{"formula": "K6Mo2O9", "sg": "Fm-3m", "xc": "r2SCAN", "G-modulus [GPa]": 12, "E-modulus [GPa]": 32}
{"formula": "Li2FeAlO4", "sg": "P2/m", "case": "neutral O vacancy, O-rich", "xc": "r2SCAN+U", "formation enthalpy [eV]": 4.62}
{"formula": "Fe2SrAs2(001) surface", "sg": "I4/mmm", "xc": "r2SCAN", "E_surf [J/m2]": 0.70}
{"formula": "MgBAsO5", "sg": "P21/c", "case": "neutral O vacancy, O-rich limit", "xc": "r2SCAN", "formation enthalpy [eV]": 3.60}
{"formula": "Co4FeMn3(110) surface", "sg": "P4/mmm", "xc": "r2SCAN", "E_surf [J/m2]": 2.50}
{"formula": "VTiRbS4", "sg": "Cm", "xc": "r2SCAN", "volume [Å3/atom]": 23.8}
{"formula": "PtSbP", "sg": "P213", "xc": "the study of doping limits (r2SCAN, against HSE06's band edges)", "p-type Fermi-level pinning energy above the valence-band maximum [eV]": -1.07, "depth of the n-type pinning level below the bottom of the conduction band [eV]": -0.94}
{"formula": "InZn7Mg2SbTeO16", "sg": "C2221", "xc": "r2SCAN", "magnetic moment [μ_B/atom]": 0.00}
{"formula": "LuGa3", "sg": "P63/mmc", "case": "interstitial H", "xc": "BEEF-vdW", "binding energy Eb of one inserted H atom [eV]": -0.79, "volume change on inserting one H atom [Å³]": 5.8, "ΔM_tot of the cell on adding one H atom [μB]": 0.00}
{"formula": "AlPt2Sc", "sg": "Fm-3m", "xc": "PBEsol", "ρ [g/cm3]": 12.17, "decomposition energy (negative if stable) [meV per atom]": 60, "total density of states (TDOS) at EF [per eV per atom]": 0.44}
{"formula": "Tl2InSe3", "sg": "Ibam", "xc": "HSE06", "computed Eg [eV]": 1.01}
{"formula": "ordered Mg0.5Zn0.5Se", "sg": "Pna21", "xc": "r2SCAN+rVV10", "bulk modulus B [GPa]": 58}
{"formula": "CuSbAs2", "sg": "P-4m2", "xc": "r2SCAN+rVV10", "ρ [g/cm3]": 5.84, "decomposition energy (negative if stable) [meV per atom]": 78, "cohesive energy [eV per atom]": 3.19, "total density of states (TDOS) at EF [per eV per atom]": 0.16}
{"formula": "YBa26PO26", "sg": "Fm-3m", "xc": "r2SCAN0", "magnetic moment [μ_B/atom]": 0.00}
{"formula": "BeCdTe2", "sg": "Cc", "xc": "r2SCAN+rVV10", "bulk modulus B [GPa]": 51}
{"formula": "Sn6SiO8", "sg": "P63mc", "xc": "r2SCAN", "magnetic moment [μ_B/atom]": 0.00}
{"formula": "PbBi6O20P4", "sg": "P-1", "xc": "r2SCAN", "volume [Å3/atom]": 13.8, "experiment": "volume = 13.91 Å³/atom (293 K, diffraction)"}
{"formula": "CsSbH2", "sg": "Amm2", "xc": "r2SCAN+rVV10", "magnetic moment [μ_B/atom]": 0.00}
{"formula": "AlBeHgCuTe4", "sg": "I-4", "xc": "r2SCAN", "volume [Å3/atom]": 27.9}
{"formula": "SnHf2BaS6", "sg": "Pmc21", "xc": "r2SCAN+rVV10", "G-modulus [GPa]": 27, "E-modulus [GPa]": 67}
{"formula": "TaNaTe2", "sg": "P63/mmc", "xc": "r2SCAN+rVV10", "volume [Å3/atom]": 24.8}
{"formula": "Cu3Ti(0001) surface", "sg": "P63/mmc", "xc": "the study of adsorption in HSE06+D4 (starting from r2SCAN's structures)", "remark": "on one of two sides that nearly tie", "H adsorption energy (HSE06+D4) [eV]": -0.19, "hydrogen adsorption energy minus OH adsorption energy from HSE06 with the D4 dispersion correction [eV]": 0.20}
{"formula": "NbO(100) surface", "sg": "Pm-3m", "case": "slab: large", "xc": "r2SCAN", "r²SCAN adsorption energy of H [eV]": -0.59}
{"formula": "Ga2Ni3GeSi3(11-20) surface", "sg": "P3m1", "case": "spin-restricted", "xc": "r2SCAN", "workfunction [eV]": 4.72}